Calculated properties

Hf3C2N (No. 71) / PBE / near-Fermi-level density of states (DOS, window half-width ≈ 0.2 eV): 0.176 states/eV per atom
Mg3ZnO4 (No. 65), Au substituting for Zn, 1 in 4 / PBEsol / unit cell dimension a: 5.961 Å / b-axis lattice constant: 8.719 Å / lattice parameter c: 2.993 Å / average distance from the dopant site to its 6 nearest neighbors: 2.277 Å / ΔV_atom/V_atom: 3.062 %
ReSTe (No. 216), (001) surface, 10.0 Å film / r²SCAN / workfunction: 4.68 eV
NaSbSeTe (No. 160), (11-20) surface, 10.6 Å film / SCAN (remark: doubtful: it includes the strain energy of another functional's geometry) / surface energy per unit area: 0.41 J m⁻²
gold (No. 225), neutral N interstitial, 27-atom cell / PBE / maximum displacement of a host atom from its unrelaxed position: 0.243 Å
ZrPI (P3m1) / r2SCAN+rVV10 / min. optical phonon freq. at Γ (imag. as negative): 91.28 1/cm
B2 CoFe / LDA / average volume per atom: 10.6 Å³/atom [lab value: volume = 11.66 Å³/atom (diffraction)]
Cr2MoS6 (No. 12), 2D slab, 2 layers / PBE+D3(BJ) / net spin moment: 0.26 μB/atom
Ba2SrHfTi2O9 (No. 65) / PBE / density ρ: 6.412 g/cm3 / mean nearest-neighbor separation: 2.165 Å / unit cell dimension a: 5.749 Å / b-axis lattice constant: 17.21 Å / lattice parameter c: 4.086 Å / avg. distance from Ti to its 6 NNs: 2.013 Å
CoNi2Cu (No. 25), (110) surface, 8.0 Å film / WC / workfunction: 5.09 eV
Hf4ZrS10, sheet / PW91 / E_vac − E_CBM: 5.22 eV
InGaAl2O6 (No. 146), Ge substituting for Ga, 1 in 4 / PBEsol / calculated largest gap near EF: 2.602 eV / calculated energy gap between occupied and unoccupied states: 0.000 eV
Ga3AlN4 (P3m1), (11-20) surface, 8.0 Å film / HSE06@PBE / E_vac − E_VBM: 6.61 eV
W (Im-3m), (111) surface, 10.1 Å film / RPBE (remark: doubtful: it includes the strain energy of another functional's geometry) / surface energy per unit area: 3.48 J m⁻² [lab value: W (Im-3m): mean surface energy = 2.9 J/m² (crystal-vapor)]
PbGe11 (No. 156), Sb substituting for Pb, 1 in 4 / PBEsol / near-Fermi-level density of states (DOS, window half-width ≈ 0.4 eV): 0.150 states/eV per atom
K2NaCl3 (No. 164), Ba substituting for K, 1 in 8 / PBE (remark: doubtful: it includes the strain energy of another functional's geometry) / substitutional energy: 0.87 eV
BaAg2S2 (No. 164), (11-20) surface, 6.6 Å film / PBE / E_vac − E_VBM: 4.01 eV
GeSi2N4 (No. 122), neutral Si on the Ge site, 28-atom cell, from the pure elements / LDA (remark: doubtful: it includes the strain energy of another functional's geometry) / E_form: -1.99 eV
Fe2TeSe3 (No. 6) / PET-OMat-S (machine-learned potential) / arithmetic mean of the Voigt and Reuss shear moduli: 80.80 GPa / Young's modulus (Voigt–Reuss–Hill average): 200.4 GPa / highest Γ-point phonon frequency of the simulation cell: 295.1 1/cm / mixing energy relative to FeTe2 and FeSe2 in the Pnnm structure: 25.69 meV per atom / Poisson's ratio νH in the Hill approximation: 0.240 / longitudinal sound velocity vl (polycrystalline): 5.641 km s⁻¹
cobalt monoboride (No. 62), (001) surface, 7.8 Å film / PBE (remark: doubtful: it includes the strain energy of another functional's geometry) / surface energy per unit area: 3.11 J m⁻²
Sn2GeSe6 (No. 162), 2D slab, 1 layer / SevenNet-0+D3(BJ) (machine-learned potential) / enthalpy of formation: -0.29 eV atom⁻¹
PtPdSi (I-4m2) / MACE-MPA-0 (machine-learned potential) (remark: doubtful) / min. optical phonon freq. at Γ (imag. as negative): 166.9 1/cm
In4O3Te3 (Cm), (010) surface, 4.2 Å film / PET-MAD-S 1.6 (machine-learned potential) / surface energy per unit area: 0.30 J m⁻²
CaCu2ZrSn2 (No. 160), (11-20) surface, 4.5 Å film / MACE-MPA-0 (machine-learned potential) / surface energy per unit area: 1.01 J m⁻²
WSSe, neutral S-site vacancy in a sheet, 36-atom cell / LDA (remark: doubtful) / E_vac − E_CBM: 4.05 eV
Zn2SeTe (No. 156), Al substituting for Zn (next to 1 Se and 3 Te), 25% Al / PBE / calculated largest gap near EF: 0.337 eV / calculated energy gap between occupied and unoccupied states: 0.000 eV [lab value: undoped ZnSe0.5Te0.5 (alloy, F-43m): band gap = 2.3 eV]
rutile vanadium dioxide (No. 136) / HSE03 / net spin moment: 0.33 μB/atom
Cd8SSeTe6 (Pmm2) / MACE-MPA-0+D3(BJ) (machine-learned potential) / arithmetic mean of the Voigt and Reuss shear moduli: 11.80 GPa / Young's modulus (Voigt–Reuss–Hill average): 32.35 GPa / Poisson's ratio νH in the Hill approximation: 0.371 / longitudinal sound velocity vl (polycrystalline): 3.204 km s⁻¹ / polycrystalline shear wave velocity: 1.449 km s⁻¹ / Debye characteristic temperature from elastic data: 152.0 K
α-silver(II) fluoride, 2D slab, 1 layer / rev-vdW-DF2 / near-Fermi-level density of states (DOS, window half-width ≈ 0.2 eV): 0.869 states/eV per atom
HfTi2SiO8 (No. 6) / PBE0 / calculated energy gap: 4.16 eV
Zr5CuSn3 (P63/mcm) / r²SCAN / near-Fermi-level density of states (DOS, window half-width ≈ 0.4 eV): 0.726 states/eV per atom
AlInGa4P3As3 (P1) / PBEsol / average volume per atom: 22.2 Å³/atom